Crystal  Space group  Case  Method  Remark  Result  measured
In3ScAl2N6  No. 157  -  GGA-PBEsol  -  m_e* 0.19 m_e  -
TiZrTaV  No. 25  -  GGA-PBEsol  -  calculated density 8.977 g/cc; average distance from each atom to its closest neighbor 2.769 angstrom; a-axis length 3.289 angstrom; unit-cell parameter b 4.435 angstrom; unit-cell parameter c 4.705 angstrom; mean distance d_avg of the 14 nearest atoms from the Ti site 3.011 angstrom  -
cubic TlI  -  -  r2SCAN+rVV10  -  calculated min. direct gap 2.361 eV  TlI (Cmcm): band gap 2.79 eV
MoAsI  No. 187  -  rev-vdW-DF2  -  a-axis length 3.410 angstrom; unit-cell parameter c 12.88 angstrom; calculated density 7.625 g/cc; average distance from each atom to its closest neighbor 2.682 angstrom  -
ZnSnO2  -  freestanding sheet  GGA-PBEsol  -  average distance from each atom to its closest neighbor 2.050 angstrom; separation of the outermost nuclei along the surface normal 1.561 angstrom; a-axis length 3.876 angstrom; mean distance d_avg of the 4 nearest atoms from the Zn site 1.987 angstrom  -
baddeleyite-type TiO2  No. 14  -  PET-OMat-S (machine-learned potential)  -  G_VRH 80.16 GPa; modulus of elasticity (Hill average) 202.8 GPa; Poisson's ratio (Voigt–Reuss–Hill average) 0.265; aggregate compressional wave velocity V_P 7.522 km/s; transverse wave speed c_T in a polycrystalline solid 4.253 km/s; Debye temperature derived from elastic moduli 654.2 K  TiO2 (P42/mnm): longitudinal speed of sound 9.26 km/s (Voigt-Reuss-Hill average of measured elastic constants); TiO2 (phase not stated): Young's modulus 280 GPa (typical, dense ceramic); TiO2 (rutile, P42/mnm): shear modulus 108.1 GPa, Poisson's ratio 0.28, transverse speed of sound 5.137 km/s (single crystal, 298 K, Hill average from single-crystal constants, ultrasonic pulse), Debye temperature 760 K
B2 IrAl  Pm-3m  -3% uniaxial strain along [111], other dimensions held  r2SCAN meta-GGA  doubtful  density of states N(E) averaged over approximately E_F ± 0.2 eV 0.195 states/eV per atom  -
TiSn3S4Se4  P3m1  -  PBE+D3(BJ)  -  average volume per atom 23.2 Å^3/atom  -
HfPdAl  No. 216  constrained to the HfAuAl lattice  GGA-PBEsol  -  average distance from each atom to its closest neighbor 2.690 angstrom; mean distance d_avg of the 8 nearest atoms from the Pd site 2.690 angstrom  -
YSc4N5  No. 12  -2% isotropic strain within the (001) plane  r2SCAN meta-GGA  -  energy relative to the unstrained structure 14.94 meV/atom; ⟨σ_∥⟩ (tension positive) -9.827 GPa  -
Pt2Ni2GeSi3  No. 6  -0.8% isotropic strain within the (001) plane  GGA-PBEsol  -  density of states N(E) averaged over approximately E_F ± 0.2 eV 0.350 states/eV per atom; energy relative to the unstrained structure 1.617 meV/atom; ⟨σ_∥⟩ (tension positive) -2.267 GPa  -
hexagonal La2O2S  -  -  GGA-PBE  -  average volume per atom 19.9 Å^3/atom  volume 19.70 Å³/atom (diffraction)